{"compound": "trigonal ScInAlN3", "space_group": "P3m1", "system": "at 4 GPa", "method": "HSE06+BSE", "RI at 589 nm (incl. excitons)": 2.775}
{"compound": "orthorhombic Fr4AgBr3", "space_group": "Cmmm", "method": "DFT (r2SCAN)", "frequency of the lowest Γ-point optical mode (negative values denote imaginary frequencies) [cm⁻¹]": 16.63}
{"compound": "tetragonal Pd3Au", "space_group": "I4/mmm", "method": "r2SCAN+D3(BJ)", "density of states N(E) averaged over approximately E_F ± 0.2 eV [states/eV per atom]": 1.487, "mean magnitude of the group velocity on the Fermi surface [10⁵ m/s]": 2.508}
{"compound": "trigonal Ta3Cu2Al3", "space_group": "P3m1", "method": "DFT (PBEsol)", "elastic stiffness coefficient c33 [GPa]": 276.8, "elastic stiffness coefficient c44 [GPa]": 47.22, "ν (Hill average)": 0.319, "polycrystalline longitudinal sound velocity [km s⁻¹]": 4.659, "S-wave velocity of the polycrystalline material [km s⁻¹]": 2.402, "θ_D^el [K]": 316.4}
{"compound": "trigonal SrBi2S6", "space_group": "P-31m", "system": "+2% uniaxial strain parallel to [1-100]", "method": "SevenNet-l3i5 (machine-learned potential)", "strain energy [meV atom⁻¹]": 0.718, "uniaxial stress σ (positive in tension) [GPa]": 0.410}
{"compound": "tetragonal Zr5Zn", "space_group": "P4/mmm", "method": "DFT (r2SCAN)", "average volume per atom [Å³ per atom]": 22}
{"compound": "tetragonal SrYRu2Si2", "space_group": "P4mm", "method": "BEEF-vdW", "calculated band gap [eV]": 0.0}
{"compound": "trigonal KCdBiCl6", "space_group": "P312", "method": "r2SCAN+SOC", "CBM effective mass [m0]": 1.68}
{"compound": "trigonal HgTe", "space_group": "P3221", "system": "-1% isotropic strain within the (11-20) plane", "method": "DFT (r2SCAN)", "frequency of the lowest Γ-point optical mode (negative values denote imaginary frequencies) [cm⁻¹]": 21.44}
{"compound": "antiperovskite Sc3InN", "space_group": "Pm-3m", "system": "-2% uniaxial strain along [111]", "method": "hybrid DFT (HSE06)", "density of states N(E) averaged over approximately E_F ± 0.2 eV [states/eV per atom]": 0.395, "strain energy [meV atom⁻¹]": 5.091, "uniaxial stress σ (positive in tension) [GPa]": -4.694}
{"compound": "trigonal CdBe7S5Se3", "space_group": "P3m1", "system": "+1.5% isotropic strain within the (0001) plane", "method": "hybrid DFT (HSE06)", "calculated minimum vertical band gap [eV]": 3.189}
{"compound": "monoclinic Y4Cu3AgSn2", "space_group": "Cm", "method": "DFT (r2SCAN)", "remark": "doubtful: the cell and its end members may not have kept one structure", "enthalpy of mixing ΔH_mix from the Cmmm end members Y2Cu2Sn and Y2Ag2Sn [meV atom⁻¹]": 11.60}
{"compound": "orthorhombic WRuCu2", "space_group": "Ama2", "method": "DFT (PBEsol)", "remark": "without LO-TO splitting", "top zone-centre optical mode [cm⁻¹]": 258}
{"compound": "orthorhombic CaRhZn", "space_group": "Imma", "method": "hybrid DFT (HSE06)", "heat of formation [eV atom⁻¹]": -0.5}
{"compound": "tetragonal CoRu3Ni4", "space_group": "P4/mmm", "system": "cell parameters taken from CoPt3Ni4", "method": "DFT (PBEsol)", "remark": "without LO-TO splitting", "top zone-centre optical mode [cm⁻¹]": 228}
{"compound": "Pb2Sn2SSe3", "space_group": "Pmm2", "method": "PET-OMat-S (machine-learned potential)", "frequency of the lowest Γ-point optical mode (negative values denote imaginary frequencies) [cm⁻¹]": -90.48}
{"compound": "tetragonal LaScAl2", "space_group": "P4/mmm", "method": "DFT (PBEsol)", "frequency of the lowest Γ-point optical mode (negative values denote imaginary frequencies) [cm⁻¹]": 115.9}
{"compound": "tetragonal ordered Ba0.5Ca0.5Te", "space_group": "P4/mmm", "method": "r2SCAN+D3(BJ)", "average volume per atom [Å³ per atom]": 38}
{"compound": "AuSbS2", "space_group": "Pnma", "method": "DFT-LDA", "remark": "doubtful", "CBM effective mass [m0]": 0.39}
{"compound": "monoclinic Co2CuAl2", "space_group": "Cm", "method": "optB86b-vdW", "density of states N(E) averaged over approximately E_F ± 0.4 eV [states/eV per atom]": 0.874, "degree of spin polarisation around E_F [%]": -30.16, "max. atomic spin moment m_s [Bohr magnetons]": 0.975}
{"compound": "hexagonal InGaYP3", "space_group": "P63mc", "method": "r2SCAN+rVV10", "heat of formation [eV atom⁻¹]": -0.6}
{"compound": "Zn3HgS3Se", "space_group": "Pm", "method": "DFT (PBEsol)", "direction-averaged hole mass m_h (harmonic mean) [m0]": 0.254, "G_VRH [GPa]": 26.44, "E_VRH [GPa]": 70.28, "maximum zone-centre vibrational frequency of the computational cell [cm⁻¹]": 313.0, "ν (Hill average)": 0.329, "polycrystalline longitudinal sound velocity [km s⁻¹]": 4.321}
{"compound": "GaAsO4", "space_group": "Cmmm", "measured": "GaAsO4 (P3121): volume 13.63 Å³/atom (293 K, diffraction)", "method": "DFT-LDA", "average volume per atom [Å³ per atom]": 10}
{"compound": "TiIr", "space_group": "Pnma", "method": "optB88-vdW", "density of states N(E) averaged over approximately E_F ± 0.2 eV [states/eV per atom]": 0.870}
{"compound": "monoclinic MgThBr6", "space_group": "C2/m", "method": "rVV10", "heat of formation [eV atom⁻¹]": -1.9}
{"compound": "rhombohedral VPbO2", "space_group": "R-3m", "method": "DFT (r2SCAN)", "remark": "doubtful: the cells may be in different spin or electronic states, so their differences needn't come from the stated change", "frequency of the lowest Γ-point optical mode (negative values denote imaginary frequencies) [cm⁻¹]": 31.08}
{"compound": "Au3TlTiS4", "space_group": "P-43m", "method": "vdW-DF3-opt2", "average volume per atom [Å³ per atom]": 25}
{"compound": "tetragonal GaAl2As2Sb", "space_group": "I-4m2", "system": "+1.5% uniaxial strain parallel to [100]", "method": "DFT (r2SCAN)", "strain energy [meV atom⁻¹]": 1.762, "uniaxial stress σ (positive in tension) [GPa]": 1.525}
{"compound": "IrCu2", "space_group": "Immm", "method": "hybrid DFT (HSE06)", "density of states N(E) averaged over approximately E_F ± 0.2 eV [states/eV per atom]": 0.320, "mean magnitude of the group velocity on the Fermi surface [10⁵ m/s]": 8.739}
{"compound": "YCuMnGe2", "space_group": "I-4m2", "method": "HISS", "density of states N(E) averaged over approximately E_F ± 0.2 eV [states/eV per atom]": 0.303, "degree of spin polarisation around E_F [%]": -49.37, "G_VRH [GPa]": 52.84, "E_VRH [GPa]": 132.7, "elastic stiffness coefficient c11 [GPa]": 164.0, "elastic stiffness coefficient c12 [GPa]": 44.23}
{"compound": "rhombohedral ordered Rb2Se0.5Te0.5", "space_group": "R-3m", "system": "biaxially strained by -3.6% in the (11-20) plane, cell otherwise fixed", "method": "hybrid DFT (HSE06)", "calculated band gap [eV]": 2.7}
{"compound": "trigonal CaCo2O6", "space_group": "P-31m", "system": "cell parameters taken from CaIr2O6", "method": "DFT (r2SCAN)", "frequency of the lowest Γ-point optical mode (negative values denote imaginary frequencies) [cm⁻¹]": -436.6}